Calculated properties

formula	symmetry	measured	theory	remark	volume [Å³/atom]
rhombohedral KLiTa2O6	No. 146	-	PBEsol	-	12.3
Cu3Ga3S2O4	P-1	-	PBEsol	-	13.1
orthorhombic Bi2SnO5	No. 36	-	SevenNet-0+D3(BJ) (machine-learned potential)	-	15.7
trigonal Mo2Ru3Ni	No. 156	-	PET-OMat-S (machine-learned potential)	-	14.0
rhombohedral GaAl4AsSb4	No. 160	-	PBEsol	-	27.9
tetragonal TiVN	No. 129	-	r²SCAN	-	11.0
Sc3AlO	Pmmm	-	SevenNet-l3i5 (machine-learned potential)	doubtful: it relaxed to a cell whose proportions differ from the given one's by over 8%	17.3
monoclinic Mo4Pd3Pt5	No. 5	-	r²SCAN	-	15.0
tetragonal HfTi2Ge2	No. 127	-	PBEsol	-	16.5
monoclinic Fe5Pt4Pd	No. 10	-	EAM (force field)	-	12.9
tetragonal LiBaNb2O6	No. 123	-	r²SCAN	-	13.0
monoclinic Pb3Sn2Se2Te3	No. 12	-	PBEsol	-	30.4
orthorhombic ScAgTe2O8	No. 65	-	PBEsol	-	12.6
tetragonal Co5BSi2	No. 140	-	r²SCAN	-	9.9
orthorhombic InSnGaTe3	No. 42	-	PBEsol	-	28.4
orthorhombic calcium disulphide (CaS2)	No. 71	-	LAK	-	24.0
orthorhombic caesium lead chloride	No. 62	CsPbCl3 (Pm-3m): volume 35.22 Å³/atom (diffraction)	r²SCAN	-	33.7
Ca4FeO5	I4/m	-	PBEsol	-	12.7
Ru5Pt2	Immm	-	r²SCAN	-	14.0
monoclinic SrSbS2I	No. 11	-	HSE06	-	34.7
monoclinic Sr2Cu2Zn	No. 12	-	MACE-MPA-0 (machine-learned potential)	-	25.5
Y2CBr2	R-3m	-	r²SCAN+D3(BJ)	-	23.6
Si2GeC2	Cm	-	LDA	-	12.1
orthorhombic K2CuNbSe4	No. 70	-	PET-MAD-S 1.6 (machine-learned potential)	-	29.5
triclinic Ni4CuAg	No. 2	-	MACE-MPA-0 (machine-learned potential)	-	12.2
orthorhombic Ca3Zn4	No. 71	-	PET-MAD-S 1.6 (machine-learned potential)	-	24.3
LaB2C6	P6/mmm	-	WC	-	12.0
monoclinic AlGaSn2Te2	No. 10	-	r²SCAN+D3(BJ)	-	32.3
tetragonal Ti5In4	No. 139	-	r²SCAN	-	19.0
orthorhombic NiSn2	No. 62	-	r²SCAN+rVV10	-	19.7
monoclinic CuIrS2	No. 12	-	PET-OMAD-S (machine-learned potential)	-	16.4
Ba2SeH2	I4/mmm	-	r²SCAN	-	24.3